Calculated properties

With MACE-MPA-0+D3(BJ) (machine-learned potential), we obtain for TiNBr (R-3m) a volume per atom of 16.8 Å^3/atom. In experiments on TiNBr (Pmmn), the volume is 18.26 Å³/atom (diffraction).